Simulation summary

Ge2SiC [R3m] by MACE-MPA-0 (machine-learned potential) -> V/N 16.0 A^3/atom
Ga2CuCo [Pmn21] by PET-OMat-S (machine-learned potential) -> compression modulus 117 GPa
Hg4Zn4CuCo [Cmm2], under uniaxial strain of -2.4% in the [100] direction by SevenNet-0 (machine-learned potential) -> V/N 20.8 A^3/atom
rutile-type zinc fluoride, under uniaxial strain of -1.5% in the [001] direction by PET-OMat-S (machine-learned potential) -> V/N 12.2 A^3/atom; vs experiment: unstrained ZnF2 (P42/mnm): volume = 11.55 Å³/atom (diffraction)
TaScCa2O6 [I4/m] by r²SCAN (remark: doubtful) -> harmonic average of the effective mass of holes over crystal directions 0.835 m0
Ni2BaAs2 [I4/mmm], at a pressure of 20 GPa by GGA-PBEsol -> V/N 15.7 A^3/atom
Li2PTaO6 [R3] by MACE-MPA-0+D3(BJ) (machine-learned potential) -> compression modulus 96 GPa
Ni4CuAl3 [P4/mmm] by GGA-PBE -> average DOS within approximately ±0.2 eV of the Fermi level 0.511 states/eV per atom
CsCl-type cesium iodide, -3.6% biaxial strain in (110), no Poisson relaxation by GGA-PBE -> static k value 7.5; vs experiment: unstrained CsI (Pm-3m): static permittivity = 6.31 (298 K, at 1.6 kHz)
thallium fluoride (TlF), isolated sheet by r²SCAN -> ionization potential (IP) 6.11 eV
vacancy-ordered double perovskite cesium hexabromostannate, in the Cs2SnCl6 lattice by LDA (remark: without LO-TO splitting) -> ω_max(Γ) 242 cm-1; vs experiment: unstrained Cs2SnBr6 (Fm-3m): highest zone-centre phonon = 222 cm⁻¹ (298 K, nu3 (t1u) mode)
AlSc4BN6 [P3m1], in the Ga4AlBN6 lattice by GGA-PBEsol -> harmonic average of the effective mass of holes over crystal directions 1.360 m0
PtMo [P-6m2], -3% biaxial strain in (0001), no Poisson relaxation by r²SCAN -> average DOS within approximately ±0.2 eV of the Fermi level 0.677 states/eV per atom, mean carrier speed at the Fermi energy 6.338 10⁵ m/s
manganese phosphorus trisulfide (MnPS3), isolated sheet, +1.5% in-plane biaxial strain by PET-OMat-S (machine-learned potential) -> strain energy per atom 3.578 meV/atom, mean in-plane 2D stress (positive = tensile) 1.150 N/m
Cd2SeTe [P2] by GGA-PBEsol -> average distance from the Cd site to its 4 nearest neighbors 2.762 Å
NbBGe2 [P3m1], on the lattice of VBGe2 by r²SCAN -> average nearest-neighbour interatomic distance 2.449 Å, average distance from the Nb site to its 7 nearest neighbors 2.505 Å
Sn2ZrS5Se [P3m1] by PBE+D3(BJ) -> calculated density 4.623 g/cc, average nearest-neighbour interatomic distance 2.589 Å, lattice parameter along the a axis 3.679 Å, lattice parameter c 17.41 Å, average distance from the Sn site to its 6 nearest neighbors 2.609 Å
Al4As3PO16 [I-4], +3% uniaxial strain along [001], other dimensions held by GGA-PBE -> strain energy per atom 2.124 meV/atom, tension-positive uniaxial stress 1.714 GPa
Ti2IrPtSi4 [Pm], +1% uniaxial strain along [010], other dimensions held by GGA-PBE -> average DOS within approximately ±0.2 eV of the Fermi level 0.470 states/eV per atom, strain energy per atom 0.869 meV/atom, tension-positive uniaxial stress 1.951 GPa
Zn2LiNa3S4 [Imm2], under uniaxial strain of +0.8% in the [100] direction by GGA-PBEsol -> average electron effective mass 0.22 m0
CdPbI4 [P3m1], +1.2% biaxial strain parallel to (0001) by PBE+D3(BJ) (remark: without LO-TO splitting) -> ω_max(Γ) 133 cm-1
V2STe2 [P3m1], -2.4% biaxial strain parallel to (0001) by GGA-PBE -> lattice parameter along the a axis 3.726 Å, lattice parameter c 8.910 Å, calculated density 6.032 g/cc, average nearest-neighbour interatomic distance 2.485 Å, distance from vanadium to the closest atom in its first coordination shell 2.151 Å, distance from vanadium to the furthest atom in its first coordination sphere 2.708 Å
Ga3N2P [P3m1], +2.4% biaxial strain parallel to (0001) by r²SCAN -> V/N 14.6 A^3/atom
SnSi3O8 [P2/m], under uniaxial strain of +0.75% in the [001] direction by GGA-PBEsol -> frequency of the lowest Γ-point optical mode (negative values denote imaginary frequencies) 173.2 cm-1, mean clamped-ion dielectric constant 3.788, zero-frequency electronic refractive index (directional average) 1.946